Calculated properties

1. orthorhombic Mn2CoPd3 (Cmmm): SevenNet-l3i5 (machine-learned potential) B0 117 GPa
2. palmierite-type strontium orthovanadate, [1-100] axis strained uniaxially by -1.5%: PBEsol (remark: doubtful) directionally averaged hole effective mass (harmonic mean) 1.995 mₑ
3. Ag4Co3IrTe8 (R-3m), -2% biaxial strain in the (0001) plane: MACE-MPA-0 (machine-learned potential) elastic strain energy 6.519 meV atom⁻¹, average in-plane stress (σxx + σyy)/2 (tensile > 0) -2.059 GPa
4. orthorhombic WAs (Pnma): MGGAC DOS within ~0.2 eV of EF 0.388 states/eV per atom
5. monoclinic Ti2NbTe4 (C2/m), (001) in-plane biaxial strain of +1.5%: PBEsol+DMFT largest paramagnetic-state d-shell local moment at long times 0.741 Bohr magnetons, largest equal-time local magnetic moment of any d shell 1.896 Bohr magnetons, ratio of the quasiparticle effective mass to the band mass 1.696
6. hexagonal Y3RuSn3Ge2 (P-62m): PBEsol V/N 21.8 Å³/atom
7. orthorhombic AgSnTlS3 (Cmcm), (001) in-plane biaxial strain of +1.6%: PBEsol optical reflectance for 589 nm light 45.13 %, refractive index n (λ = 589 nm) 4.538, refractive index n (λ = 193 nm) 1.365, imaginary part of the refractive index at 193 nm 1.938
8. trigonal MnIr3Al2 (P-3m1): PBEsol (remark: without LO-TO splitting) highest phonon wavenumber at q = 0 (without LO–TO splitting) 335 cm⁻¹
9. tetragonal NdBiSbO4I (I4/mmm): v2-sregTM magnetization M 0.38 μ_B/atom
10. Mo2WIr3AlGe2 (Pm): HSE06 computed E_gap 0.00 eV
11. rhombohedral Pb3ZnS3Se (R3m): optB88-vdW computed direct band gap 0.568 eV
12. POCl3 (Pmn21), at 4.5 GPa: r2SCAN+D3(BJ) V/N 21.1 Å³/atom
13. cubic CuAuAgIn (F-43m), cell parameters taken from PdAuAgIn: LAK DOS within ~0.2 eV of EF 0.255 states/eV per atom, ⟨vF⟩ 13.91 10⁵ m/s
14. rhombohedral manganese(II) oxide (R-3m), (0001) in-plane biaxial strain of -3.6%: r²SCAN V/N 10.3 Å³/atom; vs measured: unstrained MnO (Fm-3m): volume = 10.99 Å³/atom (diffraction)
15. orthorhombic C2Cl3N (Cmc2_1), pressurized to 3 GPa: HSE06+D3 CBM effective mass 1.11 mₑ
16. orthorhombic Rb2MgPo2 (Ibam): PBEsol CBM effective mass 0.17 mₑ
17. triclinic C10H10Cl2CdN6O2 (P-1), pressurized to 1 GPa: OFR2 computed direct band gap 2.470 eV
18. tetragonal Co2WSi3 (P-4m2): HSE06 computed E_gap 0.61 eV
19. WMoS3Te, sheet: r²SCAN (remark: doubtful) ionization potential 6.03 eV
20. cubic YbPo (Fm-3m): PBEsol heat of formation -1.23 eV/atom
21. monoclinic ordered Mg0.5Zn0.5O (C2/m), (001) in-plane biaxial strain of -1.5%: PBEsol elastic strain energy 5.072 meV atom⁻¹, average in-plane stress (σxx + σyy)/2 (tensile > 0) -5.507 GPa
22. CsO2Cl (Cmcm), -3% biaxial strain in the (100) plane: PBEsol CBM effective mass 0.77 mₑ
23. trigonal V2SnS4Se2 (P3m1): rMS-RPBEl DOS within ~0.2 eV of EF 0.509 states/eV per atom, spin polarization near EF -40.92 %, maximum local spin moment 0.947 Bohr magnetons
24. Cd4SeTe3 (P3m1), on the lattice of Cd4STe3: PBEsol+D3(BJ) computed direct band gap 0.307 eV